Computed values

Calculations on InAlP2 in P-4m2 with DFT-PBEsol yield a theoretical VBM–CBM gap of 1.5 eV. Experiment gives Al0.5In0.5P (alloy, F-43m) a smallest direct gap of 2.69 eV (film, 5 K).
With HSE06+D3(BJ), we obtain for AuGaSeTe in R3m, no. 160 (cell parameters taken from TlGaSeTe) a theoretical VBM–CBM gap of 0.0 eV.
With SCC-DFTB+LJ (tight binding), we obtain for C34H16 in P2_1/c, no. 14 a theoretical VBM–CBM gap of 1.8 eV.
Calculations on La3Pd4Cd4 in Immm, no. 71 with r2SCAN+D3(BJ)-ATM+SOC yield a theoretical VBM–CBM gap of 0.0 eV.
With B1WC, we obtain for Cs2MgGeS4 in I-42m, no. 121 a theoretical VBM–CBM gap of 4.0 eV.
Calculations on YCo2Ga2 in I4/mmm with HSE12 yield a theoretical VBM–CBM gap of 0.0 eV.
Calculations on C8H19AlCl2N2 in P21 with DD-RSH-CAM+SOC yield a theoretical VBM–CBM gap of 7.8 eV.
Calculations on MgSn2O3 in P4mm, no. 99 with rev-vdW-DF2 yield a theoretical VBM–CBM gap of 1.3 eV.
With DFT-r2SCAN, we obtain for Sc5Ir6Al in Immm, no. 71 a theoretical VBM–CBM gap of 0.0 eV.
Calculations on InGa3P4 in P-4m2 (on the lattice of InAl3P4) with r2SCAN+rVV10 yield a theoretical VBM–CBM gap of 1.7 eV.
Calculations on TiOsPb in Cmcm, no. 63 with DFT-r2SCAN yield a theoretical VBM–CBM gap of 0.0 eV.
With vdW-DF3-opt2, we obtain for Ba3Mg2Cu2Sb4 in P-3m1 a theoretical VBM–CBM gap of 0.2 eV.